MgZnO₂ in P3m1 | HSE06 hybrid DFT | computed Eg: 3.40 eV [lab value: Mg0.5Zn0.5O (alloy): band gap = 4.5 eV (film)]
ScHfCu₂(110) surface in P4/mmm, d_slab = 4.5 Å | r2SCAN meta-GGA | computed Eg: 0.00 eV
w-BN in P63mc | revPBE | computed Eg: 5.24 eV [lab value: BN (hexagonal, P63/mmc): band gap = 5.97 eV (single crystal)]
InGaN₂(100) surface in Pmn2₁, d_slab = 5.1 Å | PBE+D3(BJ) | computed Eg: 0.56 eV [lab value: In0.5Ga0.5N (alloy, wurtzite, P63mc): band gap = 1.75 eV (film, 295 K, optical absorption)]
ZrO2 in P42/nmc | PBE0 | computed Eg: 6.49 eV [lab value: band gap = 5.78 eV (tetragonal, direct)]
CaCdGeP₂ in P6₃mc | DFT (PBEsol) | computed Eg: 0.00 eV
beta-Si₃N₄(0001) surface, d_slab = 4.4 Å | PBE+D3(BJ) | computed Eg: 1.41 eV [lab value: bulk Si3N4 (amorphous): band gap = 5.0 eV (stoichiometric)]
CoCu₅S₈ in R3̄m | DFT-LDA | computed Eg: 0.00 eV